First-principles data

We ran PET-OMat-S (machine-learned potential) on IrAg6 (space group I4/mmm) and found that its elastic tensor component C44 is 39.00 GPa, its isotropic Poisson ratio (VRH) is 0.374, its vL (polycrystal) is 3.570 km s⁻¹, its speed of sound (shear waves, polycrystal) is 1.601 km s⁻¹ and its Debye temperature ΘD from the average sound velocity is 208.4 K.
When Ba6SiGeO2 (space group P4/mmm) is calculated with SevenNet-l3i5 (machine-learned potential), the elastic tensor component C44 is 14.65 GPa, the isotropic Poisson ratio (VRH) is 0.319, the vL (polycrystal) is 3.496 km s⁻¹, the speed of sound (shear waves, polycrystal) is 1.802 km s⁻¹ and the Debye temperature ΘD from the average sound velocity is 188.5 K.
We ran MACE-MPA-0 (machine-learned potential) on Nb2Ir2GaBi (space group I-42d) and found that its elastic tensor component C44 is 65.18 GPa, its isotropic Poisson ratio (VRH) is 0.328, its vL (polycrystal) is 4.386 km s⁻¹, its speed of sound (shear waves, polycrystal) is 2.217 km s⁻¹ and its Debye temperature ΘD from the average sound velocity is 271.9 K.
When chalcopyrite CdGeAs2 is calculated with DFT-PBEsol, the elastic tensor component C44 is 38.48 GPa, the isotropic Poisson ratio (VRH) is 0.297, the vL (polycrystal) is 4.249 km s⁻¹, the speed of sound (shear waves, polycrystal) is 2.283 km s⁻¹ and the Debye temperature ΘD from the average sound velocity is 259.6 K. When it is measured, the C44 is 43.2 GPa (single crystal), the Poisson's ratio is 0.315, the longitudinal speed of sound is 3.78 km/s and the Debye temperature is 241 K (chalcopyrite, calorimetric, 0 K value, low-temperature specific heat).
We ran MACE-MPA-0 (machine-learned potential) on Zn6SSe4Te (space group P3m1) and found that its elastic tensor component C44 is 20.35 GPa, its isotropic Poisson ratio (VRH) is 0.311, its vL (polycrystal) is 4.191 km s⁻¹, its speed of sound (shear waves, polycrystal) is 2.197 km s⁻¹ and its Debye temperature ΘD from the average sound velocity is 253.2 K.
When Ag2InGaTe4 (space group I-42m) is calculated with PET-OMAD-S (machine-learned potential), the elastic tensor component C44 is 24.19 GPa, the isotropic Poisson ratio (VRH) is 0.327, the vL (polycrystal) is 3.398 km s⁻¹, the speed of sound (shear waves, polycrystal) is 1.724 km s⁻¹ and the Debye temperature ΘD from the average sound velocity is 182.0 K.
We ran PET-OMat-S (machine-learned potential) on V3Re5 (space group P4/mmm) and found that its elastic tensor component C44 is 136.8 GPa, its isotropic Poisson ratio (VRH) is 0.294, its vL (polycrystal) is 5.445 km s⁻¹, its speed of sound (shear waves, polycrystal) is 2.941 km s⁻¹ and its Debye temperature ΘD from the average sound velocity is 402.5 K.
When CaPd5AlGa (space group I4mm) is calculated with PET-OMat-S (machine-learned potential), the elastic tensor component C44 is 54.13 GPa, the isotropic Poisson ratio (VRH) is 0.321, the vL (polycrystal) is 4.454 km s⁻¹, the speed of sound (shear waves, polycrystal) is 2.288 km s⁻¹ and the Debye temperature ΘD from the average sound velocity is 301.2 K.
When Mo2Cu3Ni3 (space group P-6m2) is calculated with PET-OMat-S (machine-learned potential), the elastic tensor component C44 is 56.45 GPa, the isotropic Poisson ratio (VRH) is 0.365, the vL (polycrystal) is 5.340 km s⁻¹, the speed of sound (shear waves, polycrystal) is 2.460 km s⁻¹ and the Debye temperature ΘD from the average sound velocity is 356.6 K.
When ScAg2O4 (space group I4_1/a) is calculated with SevenNet-l3i5 (machine-learned potential), the elastic tensor component C44 is 17.43 GPa, the isotropic Poisson ratio (VRH) is 0.398, the vL (polycrystal) is 5.230 km s⁻¹, the speed of sound (shear waves, polycrystal) is 2.152 km s⁻¹ and the Debye temperature ΘD from the average sound velocity is 316.1 K.
We ran HSEsol on SbCr2AlO6 (space group R3) and found that its elastic tensor component C44 is 105.6 GPa, its max. atomic spin moment ms is 2.599 μ_B, its isotropic Poisson ratio (VRH) is 0.311, its vL (polycrystal) is 7.686 km s⁻¹, its speed of sound (shear waves, polycrystal) is 4.021 km s⁻¹ and its Debye temperature ΘD from the average sound velocity is 617.2 K.
We ran EAM (force field) on Ti2Ta5 (space group I4/mmm) and found that its elastic tensor component C44 is 81.42 GPa, its isotropic Poisson ratio (VRH) is 0.336, its vL (polycrystal) is 4.224 km s⁻¹, its speed of sound (shear waves, polycrystal) is 2.099 km s⁻¹ and its Debye temperature ΘD from the average sound velocity is 267.7 K.
We ran PET-OMAD-S (machine-learned potential) on ScAuHg (space group P4/mmm) (on the lattice of ScAuAg) and found that its elastic tensor component C44 is 58.60 GPa and its isotropic Poisson ratio (VRH) is 0.372.
We ran PET-OMAD-S (machine-learned potential) on In3Al5N7P (space group P3m1) and found that its elastic tensor component C44 is 49.12 GPa, its isotropic Poisson ratio (VRH) is 0.342, its vL (polycrystal) is 6.700 km s⁻¹, its speed of sound (shear waves, polycrystal) is 3.284 km s⁻¹ and its Debye temperature ΘD from the average sound velocity is 466.4 K.
When SrRu2O6 (space group P6_3/mcm) is calculated with DFT-r2SCAN, the elastic tensor component C44 is 30.75 GPa, the isotropic Poisson ratio (VRH) is 0.347, the vL (polycrystal) is 5.422 km s⁻¹, the speed of sound (shear waves, polycrystal) is 2.627 km s⁻¹ and the Debye temperature ΘD from the average sound velocity is 367.1 K.
We ran DFT-PBEsol on Pb2MgSnS4 (space group R-3m) and found that its elastic tensor component C44 is 46.84 GPa, its isotropic Poisson ratio (VRH) is 0.284, its vL (polycrystal) is 4.163 km s⁻¹, its speed of sound (shear waves, polycrystal) is 2.287 km s⁻¹ and its Debye temperature ΘD from the average sound velocity is 266.2 K.
We ran MACE-MPA-0 (machine-learned potential) on Zr5Ge (space group P-62m) and found that its elastic tensor component C44 is 42.67 GPa, its isotropic Poisson ratio (VRH) is 0.415, its vL (polycrystal) is 4.413 km s⁻¹, its speed of sound (shear waves, polycrystal) is 1.682 km s⁻¹ and its Debye temperature ΘD from the average sound velocity is 204.3 K.
We ran MACE-MPA-0 (machine-learned potential) on Fe3GaCd2 (space group P4/mmm) and found that its elastic tensor component C44 is 72.19 GPa, its isotropic Poisson ratio (VRH) is 0.319, its vL (polycrystal) is 4.621 km s⁻¹, its speed of sound (shear waves, polycrystal) is 2.382 km s⁻¹ and its Debye temperature ΘD from the average sound velocity is 321.4 K.
When Co2LiSi (space group Fm-3m) (on the lattice of Co2FeSi) is calculated with DFT (LDA), the elastic tensor component C44 is 117.1 GPa, the max. atomic spin moment ms is 0.000 μ_B, the isotropic Poisson ratio (VRH) is 0.205, the vL (polycrystal) is 6.830 km s⁻¹, the speed of sound (shear waves, polycrystal) is 4.160 km s⁻¹ and the Debye temperature ΘD from the average sound velocity is 628.9 K.
When Co15AgSn4 (space group P4/mmm) is calculated with PET-OMat-S (machine-learned potential), the elastic tensor component C44 is 73.98 GPa, the isotropic Poisson ratio (VRH) is 0.347, the vL (polycrystal) is 4.723 km s⁻¹, the speed of sound (shear waves, polycrystal) is 2.287 km s⁻¹ and the Debye temperature ΘD from the average sound velocity is 325.9 K.
When In6GaAs7 (space group R3) is calculated with SevenNet-l3i5+D3(BJ) (machine-learned potential), the elastic tensor component C44 is 20.16 GPa, the isotropic Poisson ratio (VRH) is 0.323, the empirical-model Hv is 3.383 GPa, the vL (polycrystal) is 3.952 km s⁻¹, the speed of sound (shear waves, polycrystal) is 2.021 km s⁻¹ and the Debye temperature ΘD from the average sound velocity is 222.7 K.
We ran PET-OMat-S (machine-learned potential) on Hf8NiCo3 (space group P4/mmm) and found that its elastic tensor component C44 is 46.56 GPa, its isotropic Poisson ratio (VRH) is 0.339, its vL (polycrystal) is 3.803 km s⁻¹, its speed of sound (shear waves, polycrystal) is 1.879 km s⁻¹ and its Debye temperature ΘD from the average sound velocity is 240.6 K.
We ran DFT-PBEsol on Ga4Al2PSb5 (space group P3m1) and found that its elastic tensor component C44 is 25.39 GPa, its isotropic Poisson ratio (VRH) is 0.266, its empirical-model Hv is 4.712 GPa, its vL (polycrystal) is 4.447 km s⁻¹, its speed of sound (shear waves, polycrystal) is 2.512 km s⁻¹ and its Debye temperature ΘD from the average sound velocity is 276.5 K.
We ran MACE-MPA-0 (machine-learned potential) on Cu10AlCo (space group P-62m) and found that its elastic tensor component C44 is 40.96 GPa, its isotropic Poisson ratio (VRH) is 0.340, its vL (polycrystal) is 4.887 km s⁻¹, its speed of sound (shear waves, polycrystal) is 2.407 km s⁻¹ and its Debye temperature ΘD from the average sound velocity is 350.9 K.